Crystal & Space group & System & Theory & Remark & Result & experiment \\
\hline
SrZn$_{13}$ & Fm$\bar{3}$c & gold on the zinc site (12-fold site), 1 in 26 & DFT (PBE) & - & density of states within about 0.4 eV of the Fermi level 0.158 states/eV per atom & - \\
Ag & Fm-3m & neutral N interstitial, 27-atom cell & rev-vdW-DF2 & doubtful & density of states within about 0.4 eV of the Fermi level 0.326 states/eV per atom & - \\
SiO2 & I-4 & - & non-SCC DFTB (tight binding) & doubtful & volume 15 Å³ per atom & SiO2 (P3121): volume = 12.58 Å³/atom (diffraction) \\
NiB & - & (001)-oriented film, about 9 Å thick, with C for the outermost B & DFT (PBE) & - & work function 5.1 eV & - \\